How well do first-principles methods describe HoBi2O4I (P4/mmm)?

Lattice constant c
- lab: 9.559 Å (diffraction)
- calculated, PBEsol: 9.494 Å

Volume
- lab: 18.15 Å³/atom (diffraction)
- calculated, MACE-MPA-0 (machine-learned potential): 18.62 Å³/atom
- calculated, PBEsol: 17.96 Å³/atom
- calculated, PBE: 18.86 Å³/atom
- calculated, r2SCAN: 18.41 Å³/atom

Lattice constant a
- lab: 3.897 Å (diffraction)
- calculated, PBEsol: 3.89 Å